InAl2PAs2 (Imm2) was studied in GFN1-xTB (tight binding), where its V/N equals 22.8 Å³/atom.
GeSi5 (P3m1) was studied in M11, where its computed band gap equals 5.08 eV.
Within r²SCAN+SOC, HfTiSi (Fmmm) is found to have a V/N of 17.0 Å³/atom.
MgHgS2 (P-4m2) (-2% uniaxial strain along [100]) was studied in WC, where its V/N equals 23.9 Å³/atom.
In2Pb (C2/m) was studied in PBEsol, where its V/N equals 27.2 Å³/atom.
WAg5 (R32) was studied in HSE06, where its N(E) within ~0.2 eV of EF equals 0.679 states/eV per atom, its arithmetic mean of the Voigt and Reuss shear moduli equals 34.93 GPa, its Young's modulus E in the Hill approximation equals 95.93 GPa, its elastic stiffness constant C11 equals 215.1 GPa, its elastic stiffness constant C12 equals 112.2 GPa and its elastic stiffness constant C13 equals 75.55 GPa.
Within HISS, Ba2CdGa2O6 (C2/m) (remark: without LO-TO splitting) is found to have a maximum zone-center phonon frequency (no LO-TO splitting) of 787 cm^-1.
Within r²SCAN-L, chalcopyrite CuAlTe2 is found to have a V/N of 27.5 Å³/atom.
Within MS-B86bl, ZnAgAsO4 (Cmcm) (remark: doubtful: it includes the strain energy of another functional's geometry) is found to have a heat of formation of -0.87 eV/atom.
Within r²SCAN+D4, beta-TeO3 (at 4 GPa) is found to have a computed band gap of 2.13 eV. Experimentally, TeO3 (R-3c) at ambient pressure has a band gap of 3.1 eV (reanalysis of a published diffuse reflectance spectrum).
PtCd3 (P4/mmm) (cell parameters taken from PtAu3) was studied in r2SCAN (remark: doubtful), where its ⟨vF⟩ equals 9.046 10⁵ m/s.
Ti2Se (P63/mmc) (cell parameters taken from Zr2Se) was studied in PBEsol+DMFT, where its computed band gap equals 0.00 eV.
Ta3Ir2NiZnAl2 (Amm2) was studied in MS-B86bl (remark: doubtful: the cell isn't fully relaxed), where its V/N equals 15.0 Å³/atom.
Within vdW-DF, Ta2Hf5 (I4/mmm) is found to have a N(E) within ~0.2 eV of EF of 1.544 states/eV per atom.
Heusler HfCu2Al was studied in r²SCAN+SOC, where its V/N equals 14.6 Å³/atom.
Within SevenNet-l3i5+D3(BJ) (machine-learned potential), Sr2LaRuO6 (P-1) (remark: not the ground state) is found to have a V/N of 14.8 Å³/atom.
ordered Mg0.8Zn0.2O (I4/mmm) was studied in r2SCAN, where its computed band gap equals 3.49 eV.
Within optB88-vdW, Ag2O3 (Fdd2) ((100) in-plane biaxial strain of -3%) (remark: doubtful: it relaxed to a cell whose proportions differ from the given one's by over 8%) is found to have a V/N of 12.3 Å³/atom. When unstrained Ag2O3 (Fdd2) is measured, the volume is 12.36 Å³/atom (diffraction).
TiV2CN2 (Cm) was studied in PBEsol, where its bulk modulus B equals 308 GPa.
K2PtSb2 (Cmcm) was studied in AM05, where its computed minimum direct band gap equals 0.167 eV.
ordered Sr0.5Ca0.5Mg2PAs (Cm) was studied in PET-MAD-S 1.6 (machine-learned potential), where its heat of formation equals -1.14 eV/atom.
Within r²SCAN+D3(BJ)-ATM, ordered MgZn0.5Cd0.5SnO4 (Imm2) is found to have a computed minimum direct band gap of 2.469 eV.
Ga3Al2N2Sb3 (I-4m2) was studied in r²SCAN+SOC, where its N(E) within ~0.2 eV of EF equals 0.272 states/eV per atom.
Within PET-OMAD-S (machine-learned potential), SnMgSSe (P-4m2) (remark: without LO-TO splitting) is found to have a maximum zone-center phonon frequency (no LO-TO splitting) of 315 cm^-1.
Within r2SCAN, alpha-quartz GeO2 (P3121) (-1.5% biaxial strain in the (0001) plane) is found to have a V/N of 13.3 Å³/atom. When unstrained GeO2 (P3121) is measured, the volume is 13.54 Å³/atom (298 K, diffraction).
ordered GeZr0.5Ti0.5O4 (Cmm2) was studied in HSE06, where its calculated density equals 5.495 g/cm3, its average nearest-neighbor distance equals 1.910 Å, its a-axis lattice constant equals 6.381 Å, its lattice parameter b equals 6.491 Å, its cell length c equals 6.017 Å and its mean Ge-site bond distance (CN = 6) equals 1.907 Å.
TaVMoS6 (P3m1) was studied in rVV10, where its heat of formation equals -1.03 eV/atom.
Cu3AsSe3S (R3m) (at 4 GPa) was studied in r2SCAN, where its a-axis lattice constant equals 7.662 Å, its cell length c equals 9.245 Å, its calculated density equals 5.665 g/cm3, its average nearest-neighbor distance equals 2.278 Å, its min. Cu–1NN distance equals 2.217 Å and its longest Cu–X distance (X = first-shell neighbor) equals 2.352 Å.
Within r²SCAN+D4, SrLa2AlC (P4/mmm) (cell parameters taken from SrLa2AlO) is found to have a N(E) within ~0.2 eV of EF of 0.959 states/eV per atom.
Within PET-MAD-S 1.6 (machine-learned potential), ScF3 (Pm-3m) is found to have a V/N of 16.4 Å³/atom. Measurements on it find a volume of 16.15 Å³/atom (300 K, diffraction).
Within HSE06, RaS2 (C2/c) (+1.6% biaxial strain in the (001) plane, other dimensions held) is found to have a computed band gap of 2.91 eV.
Within PBEsol, ordered Cd0.6Mg0.4Se0.2Te0.8 (R3m) is found to have a bulk modulus B of 41 GPa.